Calculated properties

PET-OMAD-S (machine-learned potential) predicts that Al4W2Mo3 (P-3m1) has a softest optical mode frequency at q = 0 (negative if unstable) of -44.05 1/cm.
GGA-PBEsol gives SnNiRhCeSb (No. 129) an average volume per atom of 19 Å^3/atom.
r2SCAN+rVV10 predicts that VSn₂Se₄Te₂ (No. 156) has a unit-cell parameter a of 3.740 angstrom, a c of 19.22 angstrom, a ρ of 6.130 g/cm³ and a mean nearest-neighbour distance of 2.747 angstrom.
HSE06+D3 predicts that C₈H₆S₂ (No. 14) (-0.75% uniaxial strain along [001]) has a unit-cell parameter a of 8.607 angstrom, a b-axis length of 5.816 angstrom, a c of 8.120 angstrom, a ρ of 1.445 g/cm³, a mean nearest-neighbour distance of 1.195 angstrom and a shortest center-to-vertex distance in the H coordination polyhedron of 1.079 angstrom. As measured, C8H6S2 (P21/c) has a = 7.734, b = 5.729, c = 8.933 Å (single crystal, 133 K, single-crystal X-ray diffraction, on the paper's own axes).
mBEEF gives Bi2GaS4Cl (C2/m) (at 1.5 GPa) a hole effective mass (harmonic mean over directions) of 0.762 m_0.
MS2 gives InSc₂S (No. 166) a mean density of states in a window of roughly ±0.2 eV centred on EF of 0.485 states/eV per atom and a mean Fermi speed of 4.092 10⁵ m/s.
r²SCAN gives δ-Al3Ni2 (P-3m1) (+4.5% shear strain between [1-100] and [11-20]) a mean nearest-neighbour distance of 2.398 angstrom, a shortest center-to-vertex distance in the Ni coordination polyhedron of 2.381 angstrom and a distance from Ni to its farthest first-shell neighbor of 2.764 angstrom.
r²SCAN gives USbS (No. 139) (remark: doubtful: it includes the strain energy of another functional's geometry) a formation energy from the elements of -1.1 eV per atom.